Computed values

* ordered Si<sub>0.375</sub>Ge<sub>0.625</sub> (space group P-43m, No. 215): DFT (LDA) transverse acoustic velocity v<sub>T</sub> in polycrystalline form 3.677 km/s, Θ<sub>D</sub> (elastic) 439.2 K
* CdI2-type SnSe<sub>2</sub>, freestanding sheet, 4 layers: RPBE+D3 conduction band minimum below the vacuum level 5.13 eV [expt.: SnSe2 (P-3m1): electron affinity = 5.18 eV (n-type)]
* GeSi9 (space group R3m), Mg substituting for Si (site 4 of 9), 1 in 36: DFT-PBEsol (remark: doubtful) energy of substitution 2.02 eV
* CdTe, (110)-oriented slab, about 12 Å thick: DFT-PBE conduction band minimum below the vacuum level 4.05 eV
* L10 NiFe, Pt incorporated on the Fe sublattice (Pt<sub>Fe</sub>), 1 in 16: vdW-DF-cx electronic density of states near the Fermi level (within about 0.4 eV) 0.833 states/eV per atom, near-E<sub>F</sub> spin polarization -31.92 %, total spin magnetic moment of the cell 49.01 μ_B, maximum site-projected spin moment 2.611 μ_B
* SnGeSiN<sub>4</sub> (space group Cm, No. 8): rSCAN theoretical maximum gap around the Fermi energy 1.418 eV, theoretical HOMO-LUMO gap 1.418 eV
* TiW<sub>3</sub>Al<sub>2</sub>C<sub>2</sub> (space group P-3m1, No. 164), O incorporated on the C sublattice (O<sub>C</sub>) (site 1 of 3), 8.33% O: DFT-PBEsol electronic density of states near the Fermi level (within about 0.4 eV) 0.492 states/eV per atom
* ordered Ge<sub>1.5</sub>Si<sub>1.5</sub>N<sub>4</sub> (space group C2, No. 5), neutral missing Si atom (v<sub>Si</sub>) (site 1 of 2), 28-atom cell, from the pure elements: DFT-PBEsol E<sub>f</sub> 10.79 eV
* InGaSSe (space group R3m), sheet, 3 layers: PBE0@PBE (remark: doubtful) ionization energy 5.63 eV
* CsTlClBr (space group P4mm, No. 99): PET-OMAD-S (machine-learned potential) lowest zone-center optical phonon frequency (negative if imaginary) 21.47 1/cm
* alpha-GeTe: PET-MAD-S 1.6 (machine-learned potential) volume per atom 27.8 Å^3/atom [expt.: GeTe (Fm-3m): volume = 27.27 Å³/atom (diffraction)]
* HfNi<sub>2</sub>Si<sub>2</sub> (space group I4/mmm, No. 139): PW91 (remark: doubtful: it includes the strain energy of another functional's geometry) formation enthalpy -0.74 eV per atom
* alpha-Si<sub>3</sub>N<sub>4</sub> (space group P31c, No. 159), O incorporated on the N sublattice (O<sub>N</sub>) (site 4 of 4), 1 in 16: r2SCAN+D3(BJ) (remark: doubtful: it includes the strain energy of another functional's geometry) energy of substitution 1.78 eV
* AlV (space group P-6m2), (11-20) surface, 8.2 Å film: DFT-PBEsol surface energy γ 2.16 J/m2
* ordered Sn<sub>0.2</sub>Si<sub>0.8</sub>C (space group Cm, No. 8), neutral interstitial F atom (F<sub>i</sub>), 30-atom cell, from the pure elements: DFT-PBEsol E<sub>f</sub> 1.19 eV
* rutile-type CrO<sub>2</sub>: DFT-PBEsol electronic density of states near the Fermi level (within about 0.2 eV) 0.255 states/eV per atom, near-E<sub>F</sub> spin polarization 99.99 %, maximum site-projected spin moment 2.064 μ_B
* MoW3S8 (space group Imm2), neutral W vacancy (site 1 of 2), 24-atom cell: PBE+D3(BJ) mean outward NN displacement Δr around the defect -0.014 Å, displacement d<sub>max</sub> of the most displaced host atom 0.045 Å
* ordered InAl<sub>0.5</sub>Ga<sub>0.5</sub>O<sub>3</sub> (space group Cm, No. 8): DFT-PBEsol bulk modulus B 164 GPa
* KBr (space group R-3m, No. 166), Te incorporated on the Br sublattice (Te<sub>Br</sub>), under -2.4% of biaxial strain in the (111) plane, 1 in 16: DFT-PBE energy of substitution 3.31 eV
* ordered BaZr<sub>0.5</sub>Ti<sub>0.5</sub>O<sub>3</sub> (space group Fm-3m, No. 225), neutral missing O atom (v<sub>O</sub>), 30-atom cell, from the pure elements: DFT-PBEsol E<sub>f</sub> 6.09 eV
* LaYH<sub>6</sub>O<sub>6</sub> (space group P-6, No. 174), neutral interstitial O (O<sub>i</sub>), 28-atom cell, from the pure elements: SevenNet-l3i5 (machine-learned potential) E<sub>f</sub> 0.61 eV
* MgO (space group Fm-3m, No. 225), (110) surface, 4.5 Å film: HSEsol ionization energy 5.50 eV [expt.: MgO (Fm-3m): ionisation energy = 6.7 eV (MIES)]
* Si<sub>2</sub>COS (space group Cc, No. 9): MACE-MPA-0 (machine-learned potential) formation enthalpy -0.87 eV per atom
* Ti<sub>2</sub>CN (space group R-3m, No. 166), neutral missing N atom (v<sub>N</sub>), 28-atom cell, from the pure elements: DFT-PBE E<sub>f</sub> 2.31 eV